Calculated properties

When wurtzite GaN is calculated with WC, the average volume per atom is 11.4 Å^3/atom. When GaN (P63mc) is measured, the volume is 11.52 Å³/atom (diffraction).
When α-B2Mo [No. 191] is calculated with BLYP, the calculated band gap E_g is 0.00 eV. Experimentally, it has a band gap of 0 eV (hexagonal, metallic, no gap).
When CGe3Si2 [No. 44] (uniaxial [001] strain of +3%) is calculated with DFT-LDA, the average volume per atom is 17.3 Å^3/atom.
When Sn3Ge7C2 [Cm] is calculated with PET-OMAD-S (machine-learned potential), the Voigt–Reuss–Hill shear modulus is 34.70 GPa, the Hill Young's modulus E_H is 89.83 GPa, the ν_H is 0.294, the empirically estimated Vickers hardness is 5.239 GPa, the polycrystalline P-wave velocity is 4.527 km s⁻¹ and the S-wave velocity of the polycrystalline material is 2.443 km s⁻¹.
When zinc-blende TeZn ((001) in-plane biaxial strain of +2.4%) is calculated with Stillinger-Weber (force field), the strain energy per atom is 7.232 meV atom⁻¹ and the average in-plane stress (σ_xx + σ_yy)/2 (tensile > 0) is 1.732 GPa.
We ran r²SCAN on rock-salt MgO and found that its bulk modulus B is 171 GPa. When MgO (Fm-3m) is measured, the bulk modulus is 163 GPa (periclase, adiabatic).
When GeNiPdSi [No. 26] is calculated with MACE-MPA-0 (machine-learned potential), the formation energy per atom is -0.43 eV/atom.
When ClMn2P [No. 156] is calculated with rVV10, the N(E_F) is 0.389 states/eV per atom, the average Fermi velocity is 2.065 10⁵ m/s, the spin polarization P close to the Fermi level is -9.59 % and the maximum local spin moment is 3.407 μB.
We ran GGA-PBE on NiSi8Ti3 [No. 221] and found that its formation energy per atom is -0.12 eV/atom.
We ran r²SCAN on ordered Ta0.5Nb0.5W [No. 216] and found that its average volume per atom is 16.8 Å^3/atom.
We ran GGA-PBE on a 2D form of ordered In0.5Ga0.5S0.25Se0.75 (biaxial strain ε_∥ = -0.75%) (remark: doubtful) and found that its conduction band minimum below the vacuum level is 4.06 eV.
We ran DFT-LDA on O3SnZn [No. 160] ((0001) in-plane biaxial strain of +2.4%) (remark: doubtful: the gap is so narrow that the bands may be crossed or inverted) and found that its calculated E_g (direct) is 0.211 eV. As measured, unstrained O3SnZn (R-3) has a band gap of 3.7 eV (powder, optical absorption).
We ran GGA-PBEsol on ordered Sn0.25Si0.75O2 [No. 10] (uniaxially strained by +1.5% along [001], zero transverse strain) and found that its mean distance to the closest neighbouring atom is 1.825 Å, its min. Sn–1NN distance is 1.995 Å and its distance from tin to the furthest atom in its first coordination sphere is 2.101 Å.
We ran optB88-vdW on B2Mn [No. 191] ((11-20) in-plane biaxial strain of -2.4%) (remark: not the ground state) and found that its electronic density of states near the Fermi level (within about 0.2 eV) is 0.316 states/eV per atom, its average Fermi velocity is 4.939 10⁵ m/s, its spin polarization P close to the Fermi level is -0.29 % and its maximum local spin moment is 1.716 μB. As measured, unstrained B2Mn (P6/mmm) has an ordered moment of 2.6 μB (for Mn, by neutron diffraction).
When chalcopyrite AlCuSe2 [No. 122] (+3% biaxial (001) strain at constant perpendicular cell length) is calculated with GGA-PBEsol (remark: doubtful), the orientationally averaged electronic relative permittivity ε_r,∞ is 8.645 and the mean long-wavelength refractive index is 2.940. In the lab, unstrained AlCuSe2 (I-42d) shows an electronic permittivity of 6.3 (298 K, from refractive index squared). In the lab, unstrained AlCuSe2 (chalcopyrite, I-42d) shows a refractive index of 2.6.
We ran GGA-PBE on ordered Hg0.5Cd0.5Se0.5Te0.5 [No. 160] and found that its average volume per atom is 33.5 Å^3/atom.
We ran DFT-LDA on AlNi [No. 166] (at the lattice parameters of AlCu) and found that its electronic density of states near the Fermi level (within about 0.2 eV) is 0.464 states/eV per atom, its average Fermi velocity is 5.685 10⁵ m/s and its maximum local spin moment is 0.000 μB.
When zinc-blende AlP [F-43m] is calculated with r²SCAN, the calculated E_g (direct) is 3.889 eV. Experiment gives it a smallest direct gap of 3.62 eV.
When AsNbO5 [No. 9] is calculated with SevenNet-l3i5 (machine-learned potential), the bulk modulus B is 45 GPa.
We ran GGA-PBEsol on BaO6PbSn2 [No. 123] (sheared by +2.4% between the [110] and [001] axes) and found that its calculated E_g (direct) is 1.915 eV.
When ordered Hf0.25Zr0.75O2 [No. 115] (uniaxial [001] strain of -2.4%) is calculated with SCAN, the calculated band gap E_g is 4.42 eV.
We ran GGA-PBE on ordered Sc0.75Al0.125In0.125N [No. 10] (uniaxial [010] strain of +1%) and found that its calculated band gap E_g is 0.57 eV.
When FeMn2Pt3 [No. 47] is calculated with LAK (remark: not the ground state), the electronic density of states near the Fermi level (within about 0.2 eV) is 0.396 states/eV per atom, the spin polarization P close to the Fermi level is -35.75 % and the maximum local spin moment is 3.975 μB.
We ran DFT-LDA on AgHf2 [No. 139] ((001) in-plane biaxial strain of +3%) and found that its electronic density of states near the Fermi level (within about 0.2 eV) is 0.426 states/eV per atom, its average Fermi velocity is 4.500 10⁵ m/s, its strain energy per atom is 12.98 meV atom⁻¹ and its average in-plane stress (σ_xx + σ_yy)/2 (tensile > 0) is 3.531 GPa.